Calculated properties

* (101)-oriented EuAgSeF surface [P4/nmm, tetragonal], 11.1 Å film: HSE06 (remark: doubtful) computed band gap 1.09 eV [observed: bulk EuAgSeF (P4/nmm): band gap 2.11 eV (powder, diffuse reflectance spectroscopy)]
* Ta2NbWC4 [P4mm]: HSEsol computed band gap 0.00 eV
* PtPd2Au [R-3m]: HSE12s computed band gap 0.00 eV
* In4Pb3GeTe4 [Pm, monoclinic]: LDA computed band gap 0.00 eV
* Ti2Pd, (101) film, about 12 Å thick, with Bi for the outermost Ti: HISS computed band gap 0.00 eV
* GaAl5N5As [Cm, monoclinic]: HSE06 (remark: doubtful) computed band gap 0.25 eV
* (110)-oriented Co4Zn surface [I4/m, tetragonal], 11.8 Å film: PBEsol+DMFT computed band gap 0.00 eV
* CrB-type YGe [Cmcm], (110) surface, 3.9 Å film: optB88-vdW computed band gap 0.00 eV [observed: bulk YGe (Cmcm): band gap 0 eV (metallic, no gap)]
* Hg2ZnS3 [Cmc21], (100) surface, 6.0 Å film: r2SCAN+D3(BJ) computed band gap 1.93 eV
* Pd2Ni, thin (001)-oriented layer, about 12 Å thick ({110} on the underlying cubic axes), with Pt for the outermost Pd: LDA computed band gap 0.00 eV
* Li2CuSn2, thin (001)-oriented layer, about 10 Å thick, with Ag for the outermost Li: HSE06 computed band gap 0.00 eV
* (100)-oriented Pd5Te surface [Cmmm, orthorhombic], 8.1 Å film: TM computed band gap 0.00 eV [observed: bulk Pd5Te (phase not stated): band gap 0 eV (a metal, no gap)]
* Ca2SF2, (11-20) film, about 10 Å thick (on the ordered crystal's own axes), with Sr for the outermost Ca: PBEsol computed band gap 2.82 eV
* In2AlSb3 [Pmmn], (100) surface, 7.5 Å film: HSE06 computed band gap 0.00 eV
* CoNi2Cu5 [R3m], (11-20) surface, 6.2 Å film: PBEsol computed band gap 0.00 eV
* TiNb2Sn [F-43m]: PBEsol computed band gap 0.00 eV